Simulation summary

- Ti6CN5 in C2/m, No. 12, biaxial ε∥ = -1.5%, (001) plane: PET-OMat-S (machine-learned potential) volume per atom 9.5 Å3/atom
- orthorhombic Cu3LaBa2O7, biaxial ε∥ = -2%, (001) plane: r2SCAN volume per atom 13.5 Å3/atom
- Cd6Te5Se in P31m, No. 157: PBE volume per atom 35.1 Å3/atom
- YLaO3 in P3m1, No. 156, +2.4% axial strain in the [1-100] direction: SevenNet-0 (machine-learned potential) volume per atom 15.3 Å3/atom
- Al3Ag2Ni in P4/mmm, No. 123, biaxial ε∥ = +0.75%, (001) plane: PBE volume per atom 15.1 Å3/atom
- ordered CdS0.8Te0.2 in R-3m, No. 166: PBEsol volume per atom 21.1 Å3/atom
- LiPdGaF6 in P-31c: r2SCAN volume per atom 11.3 Å3/atom
- CoTa2O6 in C2/m: PBEsol volume per atom 12.0 Å3/atom; vs measured: CoTa2O6 (P42/mnm): volume = 11.43 Å³/atom (diffraction)
- MgGeO3 in Cm: rigid-ion Morse (force field) volume per atom 10.9 Å3/atom; vs measured: MgGeO3 (C2/c): volume = 10.88 Å³/atom (293 K, diffraction)
- TiHf2Se4Te2 in P3m1, No. 156: rev-vdW-DF2 volume per atom 25.1 Å3/atom
- sphalerite ZnTe: r2SCAN volume per atom 28.6 Å3/atom; vs measured: volume = 28.08 Å³/atom (diffraction)
- Zr3Ge3N8 in R3, No. 146: PET-MAD-S 1.6 (machine-learned potential) volume per atom 12.6 Å3/atom
- CuNi in Pm-3m, No. 221: PBEsol volume per atom 10.8 Å3/atom
- Sn2Ni3PdSi2 in Pm, No. 6: PET-OMAD-S (machine-learned potential) volume per atom 15.0 Å3/atom
- ordered In1.5Al0.5O3 in R3, No. 146, biaxial ε∥ = +1%, (11-20) plane: PBEsol volume per atom 11.7 Å3/atom
- Co3Pt2PdO6 in C2/m, No. 12, pressure: 4 GPa: r2SCAN volume per atom 10.1 Å3/atom